r2SCAN+D3(BJ) predicts that Hf3Se2 in I4/mmm (remark: without LO-TO splitting) has a top optical phonon of 199 cm-1.

PET-OMAD-S (machine-learned potential) predicts that RbAu (rubidium auride) in Fm3̄m (remark: without LO-TO splitting) has a top optical phonon of 69 cm-1.

DFT-PBEsol gives LaPd4Ag2 in I4/mmm (remark: without LO-TO splitting) a top optical phonon of 238 cm-1.

DFT-HSE06 predicts that GaAl₃As₂Bi₂ in P3m1 (lattice fixed to that of GaAl₃As₂Sb₂) (remark: without LO-TO splitting) has a top optical phonon of 382 cm-1.

DFT-PBEsol predicts that V₂MoCr in F4̄3m (+3% biaxial strain parallel to (001), zero out-of-plane strain) (remark: without LO-TO splitting) has a top optical phonon of 284 cm-1.

DFT-PBEsol predicts that BaHgGa₂Al in I4̄m2 (lattice fixed to that of BaZnGa₂Al) (remark: without LO-TO splitting) has a top optical phonon of 246 cm-1.

r2SCAN+D3(BJ) gives N₃Cl (chlorine azide) in Cmc2₁ (remark: without LO-TO splitting) a top optical phonon of 2177 cm-1.

rVV10 gives VS₂ (vanadium disulfide) in R3̄m (remark: not the ground state; doubtful; without LO-TO splitting) a top optical phonon of 414 cm-1. As measured, VS2 (P-3m1) has a highest zone-centre phonon of 390 cm⁻¹ (powder, 5 K, far-infrared absorption in a CsI pellet).